Calculated properties

According to PBE, BaSrTi2O6 in Imm2 (+1.5% biaxial strain in the (001) plane) has a volume of 13.2 Å3/atom. At the PET-OMat-S (machine-learned potential) level, SnSiO4 in C2 (at 2 GPa) shows a volume of 17.0 Å3/atom. At the PBEsol level, ordered ZnS$_{0.5}$Se$_{0.5}$ in P$\bar{4}$m2 shows a volume of 20.8 Å3/atom. According to MACE-MPA-0 (machine-learned potential), L10 NiFe (uniaxial strain ∥ [001]: +2%) has a volume of 11.5 Å3/atom. Experimentally, unstrained NiFe (P4/mmm) has a volume of 11.49 Å³/atom (diffraction). According to PBEsol, RbAlO$_2$ in Fd$\bar{3}$m has a volume of 16.5 Å3/atom. When RbAlO2 (Fd-3m) is measured, the volume is 15.47 Å³/atom (diffraction). At the r2SCAN level, Ba$_2$InSbO$_6$ in P4/mmm shows a volume of 14.5 Å3/atom. At the LDA level, B2 WMo in Pm-3m shows a volume of 15.2 Å3/atom. According to PBEsol, Bi$_2$Se in P$\bar{3}$m1 has a volume of 30.1 Å3/atom. At the PET-MAD-S 1.6 (machine-learned potential) level, SeICl in R$\bar{3}$ shows a volume of 41.5 Å3/atom. At the rev-vdW-DF2 level, GaSe in C2/m shows a volume of 24.9 Å3/atom. In experiments on GaSe (P63/mmc), the volume is 24.24 Å³/atom (diffraction). According to PBEsol, CoPd in P$\bar{6}$m2 (uniaxial strain ∥ [11$\bar{2}$0]: -2.4%) has a volume of 12.6 Å3/atom. At the PBEsol level, Ag$_5$BiS$_4$ in Cmc2$_1$ shows a volume of 20.1 Å3/atom.